Simulation summary

Al2PtIr [P4/mmm, tetragonal] by HSE06 hybrid DFT => bulk modulus 231 GPa
TaAg3SSe3 [R3m, rhombohedral] by r2SCAN meta-GGA => lattice constant a 8.639 Å, lattice constant c 11.00 Å, density 5.421 g/cm³, mean distance to the nearest neighbour 2.455 Å
Co3V2 [I4/mmm, tetragonal], at 4 GPa by r2SCAN meta-GGA => density of states within about 0.2 eV of the Fermi level 0.802 states/eV per atom, spin polarisation near the Fermi level -10.54 %, largest spin moment on one atom 1.628 μB
AlPt2Lu2 [Immm, orthorhombic] by DFT (PBEsol) => density of states within about 0.2 eV of the Fermi level 0.624 states/eV per atom, shear modulus (Hill average) 47.20 GPa, Young's modulus (Hill average) 126.5 GPa, Poisson's ratio (Hill average) 0.340, longitudinal speed of sound in a polycrystal 3.853 km/s, transverse speed of sound in a polycrystal 1.896 km/s
Ga4WHf [F-43m, cubic] by DFT-LDA => calculated band gap 0.0 eV
strontium hexafluoroplumbate [P312, trigonal] by HSE06 hybrid DFT => calculated band gap 5.9 eV
B2 VRu [Pm-3m] by HISS => volume 13 Å³/atom; vs measured: volume 13.37 Å³/atom (diffraction)
AlCuPt2 [P4/mmm, tetragonal] by DFT (PBEsol) => resistivity from phonons at 300 K (in the basal plane) 12.41 μΩ cm, resistivity from phonons at 300 K (along c) 9.841 μΩ cm, electron-phonon coupling constant λ 0.162, electrons' mean free path at 300 K 19.51 nm
W5TiTa4 [P4/mmm, tetragonal] by DFT (PBEsol) => energy of formation -0.1 eV/atom
Al2GaAs3 [P3m1, trigonal], -1% biaxial strain in the (10-10) plane by PET-MAD-S 1.6 (machine-learned potential) => volume 23 Å³/atom
CdPd2La [R-3m, rhombohedral] by rSCAN => energy of formation -0.7 eV/atom
titanium orthosilicate [Cmmm, orthorhombic] by PET-MAD-S 1.6 (machine-learned potential) => shear modulus (Hill average) 150.4 GPa, Young's modulus (Hill average) 377.2 GPa, Poisson's ratio (Hill average) 0.254, longitudinal speed of sound in a polycrystal 10.33 km/s, transverse speed of sound in a polycrystal 5.934 km/s, elastic Debye temperature 941.0 K
ordered Cd0.2Hg0.8Se0.2Te0.8 [R3m, rhombohedral], +3% biaxial strain in the (11-20) plane by r2SCAN meta-GGA => lattice constant a 4.672 Å, lattice constant c 57.77 Å, density 7.065 g/cm³, mean distance to the nearest neighbour 2.815 Å, shortest distance from Hg to its first shell of neighbours 2.766 Å, longest distance from Hg to its first shell of neighbours 2.892 Å
ZnCsP [P63/mmc, hexagonal] by DFT-LDA => energy of formation -0.5 eV/atom
sodium niobium oxide [P4mm, tetragonal] by MACE-MPA-0 (machine-learned potential) (remark: without LO-TO splitting) => top optical phonon 683 cm-1
ZnBa2O3 [Pnma, orthorhombic], on the lattice of Sr2ZnO3 by DFT (PBEsol) (remark: without LO-TO splitting) => top optical phonon 554 cm-1
ordered In0.75Ga0.25P0.75As0.25 [Amm2, orthorhombic] by DFT (PBEsol) => lowest optical phonon at the zone centre (negative if imaginary) 50.71 cm⁻¹, mean lattice thermal conductivity at 300 K 27.54 W/(m K), mean lattice thermal conductivity at 300 K with a single isotope of each element 27.71 W/(m K)
manganese(II) hexafluorotitanate [R-3, rhombohedral] by WC => largest spin moment on one atom 4.390 μB
RuZrC [P-62m, hexagonal] by PET-OMAD-S (machine-learned potential) => energy of formation -0.4 eV/atom
VTiHfN3 [P3m1, trigonal] by r2SCAN meta-GGA => density of states within about 0.2 eV of the Fermi level 0.495 states/eV per atom
ordered Al0.5In0.375Ga0.125 [P4/mmm, tetragonal] by PET-OMat-S (machine-learned potential) (remark: doubtful: it relaxed to a cell whose proportions differ from the given one's by over 8%) => volume 21 Å³/atom
ordered Ba0.5Ca0.5 [Fd-3m, cubic] by DFT-LDA => volume 44 Å³/atom
AlGa2Ir3 [P4/mmm, tetragonal], +0.75% biaxial strain in the (001) plane by DFT (PBEsol) => volume 14 Å³/atom
Sc2NbZn [P4/mmm], -2.4% biaxial strain in the (100) plane by DFT (PBEsol) (remark: without LO-TO splitting) => top optical phonon 243 cm-1
Sr2GaPO6 [Fm-3m] by DFT (PBEsol) => energy of formation -2.5 eV/atom
Sn2CdPbSe4 [C2/m, monoclinic] by DD-RSH-CAM => calculated smallest direct gap 0.809 eV
Al5CoTaTi [P4/mmm, tetragonal] by r2SCAN meta-GGA (remark: not the ground state) => energy of formation -0.3 eV/atom
Cd2Si [Fm-3m, cubic] by HSE06 hybrid DFT => bulk modulus 59 GPa
AuLaS2 [Pnnm, orthorhombic] by PET-OMat-S (machine-learned potential) => bulk modulus 47 GPa
Al2BiAsTe4 [P2/m] by MGGAC => density of states within about 0.4 eV of the Fermi level 0.477 states/eV per atom
SnNi [P63/mmc, hexagonal], -1.5% uniaxial strain along [0001] by DFT (PBEsol) => density of states within about 0.2 eV of the Fermi level 0.502 states/eV per atom, mean Fermi velocity 7.291 10⁵ m/s, energy relative to the unstrained cell 1.732 meV/atom, uniaxial stress, positive in tension -2.301 GPa
hexagonal boron nitride, +0.75% uniaxial strain along [1-100] by DFT-LDA => volume 9 Å³/atom; vs measured: unstrained BN (P63/mmc): volume 9.04 Å³/atom (diffraction)